Computed values

Compound; Space group; Theory; non-SOC r2SCAN band gap [eV]; lab value
ScSiSe3; R-3; r2SCAN meta-GGA; 1.48; -
Ti(SO₄)₂ (titanium disulfate); R3; r2SCAN meta-GGA; 2.75; -
Rb₃AuPb₄; Pmmn; r2SCAN meta-GGA; 0.54; -
Rb₂CO₃ (dirubidium carbonate); P2₁/c; r2SCAN meta-GGA; 4.16; -
C11H9CuIN3O; P-1; r2SCAN meta-GGA; 1.31; -
Ge₂ON₂; Cmc2₁; r2SCAN meta-GGA; 3.08; -
Sr₆N₃H₂Br; P-3m1; r2SCAN meta-GGA; 2.21; -
C₁₈H₁₂Cl₄; P2₁/c; r2SCAN meta-GGA; 1.77; -
Rb₂MoSe₄; Pnma; r2SCAN meta-GGA; 1.15; -
AlH₄; P-31m; r2SCAN meta-GGA; 4.66; -
AsF₃ (arsenic(III) fluoride); Pna2₁; r2SCAN meta-GGA; 5.75; -
Ag₂Te (silver(I) telluride); P-3m1; r2SCAN meta-GGA; 0.14; Ag2Te (P21/c): band gap 0.01 eV (absorption derived from THz-to-UV reflectivity)
Ge2O3F2; P-1; r2SCAN meta-GGA; 2.26; -
Bi₄B₆O₁₅; C2/c; r2SCAN meta-GGA; 3.88; -
RbAl2F7; P2/m; r2SCAN meta-GGA; 7.86; -
YWN₃; Pm; r2SCAN meta-GGA; 1.27; -
RbLuTe₂; P6₃/mmc; r2SCAN meta-GGA; 1.69; -
Li2BaSbH; Cmcm; r2SCAN meta-GGA; 1.08; -
Ba₂GaSe₄; P2₁/c; r2SCAN meta-GGA; 1.32; band gap 1.63 eV (UV/vis/NIR diffuse reflectance)
ordered CdSe₀.₂S₀.₈; R3m; r2SCAN meta-GGA; 1.21; -
CaTi(PO₄)₂; P-3m1; r2SCAN meta-GGA; 2.55; -
RbBa₃SbO₆; R-3c; r2SCAN meta-GGA; 3.27; -
CsGaTiO4; Cm; r2SCAN meta-GGA; 4.51; -
Cs₄Na₂BiP; P-6m2; r2SCAN meta-GGA; 0.61; -
Ca₂Zn₇F₁₈; P-1; r2SCAN meta-GGA; 4.90; -
GeAt₂; P-3m1; r2SCAN meta-GGA; 1.49; -
Au₂HfTe₃; C2/m; r2SCAN meta-GGA; 0.44; -
C₄H₆N₆O₅; P2₁; r2SCAN meta-GGA; 2.39; -
LiVO₂F₂; P2₁/m; r2SCAN meta-GGA; 2.30; -
SrScPO; Pmc2₁; r2SCAN meta-GGA; 1.70; -
hexagonal Na3Sb; P63/mmc; r2SCAN meta-GGA; 1.02; band gap 1.1 eV (α)
ordered CaBr₁.₅Cl₀.₅; C2/m; r2SCAN meta-GGA; 5.06; -